Mo2S3Se (P3m1), uniaxially strained by +1% along [11-20] | HSE06@PBE | theoretical smallest direct gap: 1.896 eV
pyrite-type MgTe2 (Pa-3), -1.5% biaxial strain in the (111) plane | PBEsol | theoretical smallest direct gap: 1.038 eV
GeSiO4 (C2), +3% (010) biaxial strain | HSE06 | theoretical smallest direct gap: 5.407 eV
LiH (Fm-3m), +2% axial strain along [111] at fixed cross-section | PBE | theoretical smallest direct gap: 2.998 eV
SnO (Pmn21), -3% (010) biaxial strain | HSE03 | theoretical smallest direct gap: 2.334 eV; vs lab value: unstrained SnO (P4/nmm): smallest direct gap 2.5 eV
defect chalcopyrite CdAl2S4 (I-4), under an applied pressure of 2 GPa | HSE06@PBE | theoretical smallest direct gap: 4.131 eV; vs lab value: CdAl2S4 (I-4) at ambient pressure: band gap 3.82 eV (single crystal, 295 K, transmittance and reflectance)
K2WO4 (Fd-3m) | PBE | theoretical smallest direct gap: 4.932 eV
Pb2HfTiO6 (P4mm) | B3LYP | theoretical smallest direct gap: 4.489 eV
BiSbO4 (Cmmm), +2.4% uniaxial strain along [001] | GW (G0W0@PBE) | theoretical smallest direct gap: 2.525 eV
Sn3GeS4, two-dimensional structure | HSE06@PBE | theoretical smallest direct gap: 1.956 eV
β-NaFeO2-type ZnGeN2 | PBE | theoretical smallest direct gap: 1.645 eV; vs lab value: band gap 3.4 eV (vapor-liquid-solid grown, photoluminescence)
Ge2S3Se, two-dimensional structure, cell parameters taken from Sn2S3Se | HSE06 | theoretical smallest direct gap: 1.483 eV